Simulation summary

With PBE, we obtain for Mg₆SeSTe₄ [C2/m] (remark: doubtful: it includes the strain energy of another functional's geometry) a ΔE_f of -0.95 eV per atom.
With PBEsol, we obtain for Bi₈O₈Te₃Se [C2/m] a volumetric mass density of 9.640 g/cm^3, an average nearest-neighbor distance of 2.529 Å, a unit-cell parameter a of 11.17 Å, a lattice parameter b of 11.17 Å, a unit cell dimension c of 6.838 Å and a lattice angle β of the conventional cell of 114.0 °.
With MACE-MPA-0 (machine-learned potential), we obtain for a (101) slab of cadmium indium selenide [I-42m] (slab thickness = 10.4 Å) a γ_surf of 0.36 J/m².
Calculations on AuSbTe2 [R3m] with MACE-MPA-0 (machine-learned potential) (remark: without LO-TO splitting) yield a highest optical phonon frequency at Γ of 137 cm^-1.
Calculations on a (11-20) slab of Au₂Sr [P6/mmm] (slab thickness = 12.0 Å) with r2SCAN+rVV10 (remark: doubtful: it includes the strain energy of another functional's geometry) yield a γ_surf of 0.97 J/m².
With r2SCAN+D3(BJ), we obtain for the (100) surface of SiO2 [P21] (4.3 Å film) a theoretical E_g (direct) of 6.405 eV. When bulk SiO2 (P42/mnm) is measured, the optical gap is 8.75 eV (single crystal, 290 K, optical absorption threshold).
With SCAN, we obtain for titanium diantimonide [I4/mcm] a near-Fermi-level density of states (DOS, window half-width ≈ 0.4 eV) of 0.408 states/eV per atom.
With PBEsol, we obtain for SnGeSTe [Cm] an atomic volume of 25.1 Å³ per atom.
With PBE, we obtain for a (11-20) slab of TiSiC₂ [P3m1] (slab thickness = 6.4 Å) an ionization potential (IP) of 4.51 eV.
With r2SCAN, we obtain for a sheet of Bi2Te3 [R-3m] (2 layers) an ionization potential (IP) of 5.09 eV. In experiments on Bi2Te3 (R-3m), the ionisation energy is 5.3 eV (photoemission threshold).
With PBE, we obtain for orthorhombic gadolinium scandium oxide a unit-cell parameter a of 5.774 Å, a lattice parameter b of 8.015 Å, a unit cell dimension c of 5.510 Å, a volumetric mass density of 6.517 g/cm^3, an average nearest-neighbor distance of 2.139 Å and a shortest interatomic distance d_min of 2.096 Å. In the lab, GdScO3 (Pnma) shows a = 5.745, b = 7.931, c = 5.481 Å (orthorhombic perovskite, Pnma setting, powder X-ray diffraction, on the paper's own axes) and a density of 6.638 g/cm³ (perovskite, from unit-cell volume).
Calculations on a (100) slab of SnSi₂Ge₃ [I-4m2] (film thickness: 4.1 Å, termination: H) with r2SCAN yield a slab thickness between the outermost non-H nuclei of 2.144 Å and a minimum pair distance r_min (H atoms omitted) of 2.368 Å.
With PBE, we obtain for Te incorporated on the P sublattice (Te_P) (next to 1 Al and 3 In) in AlIn₂P₂Sb [P3m1] (1/8 substitution) (remark: doubtful: it includes the strain energy of another functional's geometry) a substitution energy E_sub of 0.81 eV.
Calculations on a (110) slab of zinc-blende aluminium arsenide [F-43m] (slab thickness = 16.2 Å) with PBE+D4 yield a theoretical E_g (direct) of 1.598 eV. Experimentally, bulk AlAs (zinc blende, F-43m) has a smallest direct gap of 3.03 eV (300 K).
With PET-OMat-S (machine-learned potential), we obtain for a neutral Sb-on-As antisite (site 1 of 2) in Ga2SbAs [P-4m2] (24-atom cell, from the pure elements) a formation enthalpy of 0.37 eV.
Calculations on a neutral Co-site vacancy (V_Co) in Co₄TiSc [F-43m] (24-atom simulation cell, with respect to the elemental phases) with PBEsol (remark: doubtful: it includes the strain energy of another functional's geometry) yield a formation enthalpy of 2.22 eV.
Calculations on In2HfSiO7 [Cm] with SevenNet-l3i5+D3(BJ) (machine-learned potential) yield a G_VRH of 39.64 GPa, a Young's modulus E in the Hill approximation of 106.2 GPa, a highest zone-center phonon frequency of the computed cell of 1009 cm^-1, a mixing energy relative to In₂Hf₂O₇ and In₂Si₂O₇ in the C2/m structure of 5.045 meV per atom, a VRH Poisson's ratio of 0.339 and a longitudinal wave velocity of the polycrystalline aggregate of 5.193 km s⁻¹.
Calculations on a neutral N vacancy (next to 3 Cu) in CuGa2SiN4 [P-6m2] (32-atom cell) with PBEsol yield an average outward relaxation of the first-neighbor shell around the defect of -0.338 Å and a max. displacement of host atoms of 0.338 Å.
With HSE06@PBE, we obtain for MgCdCl₄ [I-4] a theoretical largest E_g near the Fermi energy of 5.433 eV and a theoretical gap between the highest occupied and lowest unoccupied levels of 5.433 eV.
Calculations on a neutral Te vacancy (site 1 of 3) in Cd2Zn4Se3Te3 [P3m1] (36-atom cell) with HSE06@PBE yield a theoretical largest E_g near the Fermi energy of 1.225 eV and a theoretical gap between the highest occupied and lowest unoccupied levels of 1.225 eV.
Calculations on Hg4ZnCdTe6 [C2] with PBEsol yield a theoretical VBM–CBM gap of 0.40 eV.
With PBE, we obtain for a (010) slab of Ta₂AsP [Imm2] (slab thickness = 3.4 Å) an average nearest-neighbor distance of 2.463 Å, a separation of the film's two opposite outermost atomic planes of 4.810 Å and a shortest interatomic distance d_min of 2.425 Å.
Calculations on a (11-20) slab of ZnCaO₂ [R-3m] (slab thickness = 8.0 Å) with PBEsol yield a theoretical VBM–CBM gap of 1.37 eV.
Calculations on In substituting for Sn (site 2 of 3) in Ge2Sn3SiN8 [Pm] (1 in 6) with HSEsol yield a theoretical largest E_g near the Fermi energy of 1.442 eV, a theoretical gap between the highest occupied and lowest unoccupied levels of 0.000 eV and a maximum atom-resolved spin moment of 0.237 μ_B.